First-principles data

DFT (r2SCAN) predicts that In3GaAs4 (space group R3m) has a volume of 27 Å³/atom.
HSE03 predicts that CaGeMoO6 (space group P312) has a computed band gap of 2.9 eV.
vdW-DF gives cubic barium plumbate (remark: doubtful) a density of states within about 0.2 eV of the Fermi level of 0.228 states/eV per atom.
DFT-PBEsol predicts that SnGe3Te4 (space group R3m) has a lattice constant a of 8.479 Å, a lattice constant c of 10.71 Å, a density of 6.329 g/cm³ and a mean distance to the nearest neighbour of 2.868 Å.
DFT-PBEsol gives AgNiSe2S2 (space group P2/m) a density of 5.891 g/cm³, a mean distance to the nearest neighbour of 2.313 Å, a lattice constant a of 4.979 Å, a lattice constant b of 3.730 Å, a lattice constant c of 5.899 Å and a β of the conventional cell of 90.66 °.
LAK gives Sr2TiBiO6 (strontium titanium bismuth oxide) (space group P4/mmm) (remark: doubtful) a density of states within about 0.2 eV of the Fermi level of 0.074 states/eV per atom.
DFT-PBE gives palladium monogermanide (PdGe) (space group P2_13) (same cell size and shape as CoGe) a mean distance to the nearest neighbour of 2.474 Å and a mean distance from the Pd site to its 13 nearest neighbours of 2.658 Å.
PET-OMat-S (machine-learned potential) gives In2ScAlAs4 (space group P3m1) an energy of formation of -0.4 eV/atom.
MACE-MPA-0 (machine-learned potential) predicts that the Ru-Ni-Al compound RuNiAl2 (space group P4/mmm) (biaxial ε∥ = -1.6%, (001) plane) has an energy relative to the unstrained cell of 7.763 meV/atom and a mean in-plane stress, positive in tension of -6.040 GPa.
DFT (LDA) predicts that SnCdO2 (space group Cm) has an energy of formation of -1.1 eV/atom.
MACE-MPA-0+D3(BJ) (machine-learned potential) predicts that Ga2Al2GeO8 (space group C2/m) has a shear modulus (Hill average) of 81.21 GPa, a Young's modulus (Hill average) of 209.7 GPa, a Poisson's ratio (Hill average) of 0.291, a longitudinal speed of sound in a polycrystal of 7.646 km/s, a transverse speed of sound in a polycrystal of 4.151 km/s and an elastic Debye temperature of 626.2 K.
SCAN predicts that AlMn6BSb (space group P-6) (AFM, alternating (0001) planes) (remark: doubtful: it includes the strain energy of another functional's geometry) has an energy relative to the ferromagnetic start of -3.49 meV per Mn atom.
DFT (LDA) predicts that Hf3Si5C8 (space group P-4) has a volume of 12 Å³/atom.
GFN1-xTB (tight binding) predicts that SnSi5C6 (space group Pm) (biaxially strained by +1.5% in the (001) plane, cell otherwise fixed) has a mean electron mass of 0.43 m_e.
SCAN gives PbGe2SiO8 (space group P2) a computed smallest direct gap of 1.246 eV.
CHGNet 0.3.0+D3(BJ) (machine-learned potential) predicts that LiC (space group Immm) has a volume of 12 Å³/atom. When it is measured, the volume is 11.99 Å³/atom (diffraction).
EAM (force field) predicts that the Ti-Ag compound Ti2Ag (space group I4/mmm) has a volume of 18 Å³/atom.
MACE-MPA-0 (machine-learned potential) gives the Nb-Al compound NbAl (space group P4/mmm) a shear modulus (Hill average) of 44.89 GPa, a Young's modulus (Hill average) of 124.9 GPa, an elastic constant C11 of 329.2 GPa, an elastic constant C12 of 110.3 GPa, an elastic constant C13 of 151.0 GPa and an elastic constant C33 of 242.8 GPa.
revPBE predicts that willemite-II trisilicon tetranitride (space group I-43d) (remark: doubtful: it includes the strain energy of another functional's geometry) has an energy relative to the P31c structure of 106.1 meV/atom.
DFT-PBEsol gives lead zirconium oxide (PbZrO3) (space group P4mm) a hole mass (harmonic mean over directions) of 0.561 m_e.
DFT-PBE predicts that TiGe2O6 (space group C2) has a volume of 16 Å³/atom.
DFT (r2SCAN) predicts that Bi2PrO4I (space group P4/mmm) (under 16 GPa pressure) has a net moment of 0.2 μB/atom.
WC gives Cd2HgSe3 (space group Imm2) a bulk modulus of 58 GPa.
DFT (r2SCAN) predicts that GeSi5C6 (space group P3m1) (same cell size and shape as SnSi5C6) has a mean electron mass of 0.45 m_e.